Formula	Symmetry	Method	Result	experiment
ahrensite (Fe2SiO4)	-	PBE+U	V/N 10.4 Å³ per atom	volume 9.98 Å³/atom (296 K, diffraction)
Pd2CuAl	P4/mmm, tetragonal	r²SCAN	density 9.28 g/cc; decomposition energy (negative if stable) 18 meV per atom; cohesive energy per atom 4.54 eV/atom; density of states at the Fermi energy 0.18 per eV per atom	-